DFT results

Compound & Space group & System & Method & Remark & Result & expt. \\
\hline
MoAl$_5$ & P6$_3$22, hexagonal & (10$\bar{1}$0) surface plane, 4.2 Å thick & DFT (PBEsol) & - & surface energy 2.04 J/m² & - \\
LaIrSi$_3$ & I4mm, tetragonal & - & WC & - & density of states within about 0.4 eV of the Fermi level 0.324 states/eV per atom & - \\
SrAl$_4$ & I4/mmm, tetragonal & (100) surface plane, 8.9 Å thick & RPBE & - & work function 3.64 eV & SrAl4 (body-centred tetragonal, I4/mmm): work function 3.05 eV (film, (001) face, UPS secondary electron cutoff) \\
indium monosulfide & R3m, rhombohedral & sheet, N = 2 layers & HSE06@PBE & - & electron affinity 4.48 eV & - \\
tetragonal SrSnO3 & I4/mcm & - & DFT (PBE) & - & density 6.136 g/cm³; mean distance to the nearest neighbour 2.189 Å; lattice constant a 5.742 Å; lattice constant c 8.348 Å; mean distance from Sn to its 6 nearest neighbours 2.083 Å & SrSnO3 (perovskite, Pnma): density 6.434 g/cm³ (from unit-cell volume) \\
ordered Cd$_{0.2}$Zn$_{0.8}$Se & R3m, rhombohedral & - & DFT (PBEsol) & - & calculated band gap 0.79 eV & Cd0.2Zn0.8Se (alloy, zincblende, F-43m): band gap 2.37 eV (film, 300 K, spectroscopic ellipsometry) \\
TiGeO$_4$ & Cmmm, orthorhombic & (010) surface plane, 9.6 Å thick & DFT (PBE) & - & surface energy 0.98 J/m² & - \\
LaIn3 & - & (111) film, about 8 Å thick, with Cd for the outermost In & DFT (PBEsol) & - & calculated band gap 0.00 eV & - \\
monoclinic InGaO$_3$ & - & (100) surface plane, 12.9 Å thick & HSE06@PBE & - & ionization potential 7.99 eV & - \\
Rb5H4Cl & I4/mmm & (001) surface, 12.4 Å film & DFT (LDA) & - & ionization potential 3.80 eV & - \\
2H-gallium(II) sulfide & - & Zn replacing Ga ($\mathrm{Zn_{Ga}}$), biaxial ε$_∥$ = +0.8% on (0001), doping level 1/16 & PBE+D3(BJ) & doubtful & net spin moment of the cell 0.221 μB; largest spin moment on one atom 0.018 μB & - \\
monoclinic nickel(II) tungstate & - & Cr replacing Ni ($\mathrm{Cr_{Ni}}$), 1 out of 4 & rSCAN & doubtful: it includes the strain energy of another functional's geometry & substitution energy -1.78 eV & - \\